{"compound": "Al₃Ga₂N₄P", "space_group": "#44", "method": "r2SCAN meta-GGA", "mean distance from Ga to its 2 nearest neighbours [Å]": 1.970}
{"compound": "Ir₂SbAsSe₂", "space_group": "#4", "method": "DFT (PBEsol)", "bulk modulus [GPa]": 160}
{"compound": "Sc2InAlN4", "space_group": "R3m", "method": "DFT (PBEsol)", "static dielectric constant": 38}
{"compound": "AlGaP2O8", "space_group": "C2", "method": "DFT-LDA", "volume [Å³/atom]": 14}
{"compound": "HfNb₂Ni₆Ga₃", "space_group": "#71", "method": "DFT (PBEsol)", "mean distance from Hf to its 8 nearest neighbours [Å]": 2.634}
{"compound": "Ta₂PtCu₃", "space_group": "#166", "system": "same cell size and shape as Ta₂PtAl₃", "method": "r2SCAN meta-GGA", "mean distance to the nearest neighbour [Å]": 2.648, "mean distance from the Cu site to its 6 nearest neighbours [Å]": 2.551}
{"compound": "TaVSn₂", "space_group": "#107", "system": "at 2 gigapascals", "method": "DFT (PBEsol)", "density of states within about 0.2 eV of the Fermi level [states/eV per atom]": 0.832, "mean Fermi velocity [10⁵ m/s]": 3.196}
{"compound": "HfTiSi", "space_group": "#139", "method": "DFT (PBEsol)", "density of states within about 0.2 eV of the Fermi level [states/eV per atom]": 0.856, "shear modulus (Hill average) [GPa]": 71.35, "Young's modulus (Hill average) [GPa]": 183.9, "elastic constant C11 [GPa]": 188.0, "elastic constant C12 [GPa]": 144.5, "elastic constant C13 [GPa]": 83.12}
{"compound": "Pd₂Ga₃", "space_group": "#164", "system": "same cell size and shape as Pd₂Al₃", "method": "HSE06 hybrid DFT", "lowest optical phonon at the zone centre (negative if imaginary) [cm⁻¹]": 100.3}
{"compound": "gamma-magnesium orthogermanate", "system": "at 3 gigapascals", "method": "DFT (PBEsol)", "remark": "without LO-TO splitting", "highest zone-center phonon [cm-1]": 759, "experiment": "Mg2GeO4 (Fd-3m) at ambient pressure: highest zone-centre phonon = 777 cm⁻¹ (powder, Raman)"}
{"compound": "SrCa₅Se₆", "space_group": "#12", "method": "HSE06 hybrid DFT", "remark": "doubtful", "electron effective mass [m_e]": 0.38}
{"compound": "NiAlSb", "space_group": "F-43m", "method": "DFT (PBEsol)", "volume [Å³/atom]": 17}
{"compound": "ZrVSn", "space_group": "#129", "system": "same cell size and shape as ZrTiSn", "method": "r2SCAN meta-GGA", "density of states within about 0.2 eV of the Fermi level [states/eV per atom]": 0.592, "Drude plasma energy (mean over directions) [eV]": 3.061, "Drude plasma energy (in the basal plane) [eV]": 3.446, "Drude plasma energy (along c) [eV]": 2.085, "resistivity times mean free path, ρλ (mean over directions) [10⁻¹⁶ Ω m²]": 19.75, "resistivity times mean free path, ρλ (in the basal plane) [10⁻¹⁶ Ω m²]": 15.78}
{"compound": "Rh₂PdSb", "space_group": "#139", "method": "r2SCAN meta-GGA", "density of states within about 0.2 eV of the Fermi level [states/eV per atom]": 0.926, "mean Fermi velocity [10⁵ m/s]": 3.389, "Drude plasma energy (mean over directions) [eV]": 5.115, "Drude plasma energy (in the basal plane) [eV]": 4.544, "Drude plasma energy (along c) [eV]": 6.098, "resistivity times mean free path, ρλ (mean over directions) [10⁻¹⁶ Ω m²]": 9.204}
{"compound": "Ba₄PbO₅", "space_group": "#79", "system": "(001) in-plane biaxial strain of +2%", "method": "PET-OMat-S (machine-learned potential)", "volume [Å³/atom]": 22}
{"compound": "BaCu₄As₂", "space_group": "#65", "method": "HSE12s+SOC", "calculated band gap [eV]": 0.0}